Calculated properties

crystal; symmetry; case; lab value; method; remark; result
trigonal BaFeSbO6; P312, No. 149; spin-polarized, FM; -; SCAN; -; maximum local spin moment 2.434 μ_B
trigonal Ti8Al4CN3; P-3m1, No. 164; -3% strain applied along the [1-100] axis; -; LDA; -; calculated bandgap energy 0.00 eV
monoclinic AgZnGaSe3; Cm, No. 8; +1.5% strain applied along the [010] axis; -; GGA-PBEsol; -; volume 23.8 Å3/atom
rhombohedral LuAuTe2; R-3m, No. 166; -; -; r²SCAN+SOC; -; DOS within ~0.2 eV of E_F 0.062 states/eV per atom
monoclinic TiSnS2Se2; C2/m, No. 12; -; -; vdW-DF3-opt2; -; E_f -0.80 eV atom⁻¹
tetragonal AgIn5; I4/mcm, No. 140; at 3 gigapascals; -; r²SCAN; -; volume 23.6 Å3/atom
Ba2SrCaSe3S; C2/m; C2/m order with 50% unlike pairs; -; r²SCAN; -; "hole effective mass m_h* harmonically averaged over directions 0.555 m_e; ΔE vs. Pm order 8.747 meV per atom"
orthorhombic La2Cu2Cd; Immm, No. 71; -; -; GGA-PBEsol; -; E_f -0.21 eV atom⁻¹
CdI2-type SiS2; P-3m1, No. 164; +6.75% [0001]/[11-20] shear strain; -; r²SCAN; -; hole effective mass m_h* harmonically averaged over directions 0.527 m_e
InGa3Al3As7; R3m; -; -; GGA-PBEsol; -; E_f -0.34 eV atom⁻¹
tetragonal Cs2SnF4I2; I4/mmm, No. 139; -; -; PET-MAD-S 1.6+D3(BJ) (machine-learned potential); without LO-TO splitting; highest Γ-point phonon frequency 507 1/cm
tetragonal CO2; P4_2/mnm, No. 136; -; -; GGA-PBEsol; doubtful: it includes the strain energy of another functional's geometry; E_f -1.26 eV atom⁻¹
orthorhombic Li2Si3O7; Pbcm, No. 57; +1.6% uniaxial deformation along [100], cell otherwise fixed; -; r²SCAN; -; "ΔE vs. the undeformed cell 1.071 meV per atom; uniaxial tensile stress (negative in compression) 1.777 GPa"
hexagonal La3RhAl3Sn2; P-62m, No. 189; -; -; GGA-PBEsol; -; E_f -0.73 eV atom⁻¹
orthorhombic Ag2FeSnS4; Fmm2, No. 42; (001) biaxial strain, ε = -2%; -; GGA-PBEsol; -; "maximum local spin moment 3.011 μ_B; ΔE vs. the undeformed cell 3.420 meV per atom; average in-plane normal stress (+ tensile, − compressive) -1.225 GPa"
tetragonal Sr4GeTeSe4; I4/m, No. 87; -; -; HSE06; -; calculated direct band gap 1.976 eV
rhombohedral ordered Hg0.6Zn0.4S; R3m, No. 160; in the Hg3Zn2Se5 lattice; -; HSE06; -; calculated bandgap energy 0.71 eV
tetragonal Fe2NiPt; P4/mmm, No. 123; -; -; RPA@PBEsol; doubtful: it includes the strain energy of another functional's geometry; E_f -0.23 eV atom⁻¹
stannite Cu2ZnGeS4; I-42m; -; -; GGA-PBEsol; -; volume 18.3 Å3/atom
monoclinic Cu2GeS3; Cc; -2% biaxial strain in the (100) plane; -; GGA-PBEsol; -; volume 17.5 Å3/atom
orthorhombic Rb3AgNa2Li2Te4; Fmm2, No. 42; -; -; SCAN; doubtful: it includes the strain energy of another functional's geometry; E_f -0.94 eV atom⁻¹
orthorhombic Sc2O3; Pbca, No. 61; (100) biaxial strain, ε = +2.4%; -; HSE06; -; "largest O–ligand distance in the first coordination shell 2.269 Å; out-of-plane strain ε_⊥ for the (100) orientation -1.803 %"
trigonal HfS2O6; P-3m1, No. 164; -; -; HSE06+BSE; -; "E_b^exc of the direct-exciton ground state 1.142 eV; photon energy of the first optically allowed exciton resonance 4.759 eV; strong optical absorption onset E_onset at 10 μm⁻¹ 4.661 eV; reflectivity at 589 nm 9.722 %; index of refraction at 589 nm 1.906"
tetragonal Ti3Mo2Ru5; P4/mmm, No. 123; -; -; OFR2; -; calculated bandgap energy 0.00 eV
face-centered cubic Ta; -; -; Ta (P-421m): volume = 18.41 Å³/atom (diffraction); rMS-RPBEl; -; volume 18.4 Å3/atom
monoclinic ordered InZrSe1.5S1.5; Pm, No. 6; -; -; r²SCAN; -; "smallest first-neighbour distance of selenium 2.768 Å; largest Se–ligand distance in the first coordination shell 2.794 Å"
rhombohedral ordered Mg0.4Cd0.4Zn0.2Te; R3m, No. 160; -; -; GGA-PBEsol; -; E_f -0.44 eV atom⁻¹
cubic CaMgCo4; F-43m, No. 216; +1.5% strain applied along the [001] axis; -; LDA; -; volume 13.4 Å3/atom
monoclinic TaVSi6C8; Pm, No. 6; +3% uniaxial deformation along [100], cell otherwise fixed; -; GGA-PBEsol; -; magnetization M 0.05 μ_B/atom
Ba2Co3O5; Immm; -; -; r²SCAN; -; E_f -1.80 eV atom⁻¹
orthorhombic CuMoO4; Cmcm, No. 63; +1.6% strain applied along the [100] axis; -; GGA-PBEsol; -; magnetization M 0.17 μ_B/atom
tetragonal Ti4O5; I4/m, No. 87; -; -; r²SCAN; -; DOS within ~0.2 eV of E_F 0.427 states/eV per atom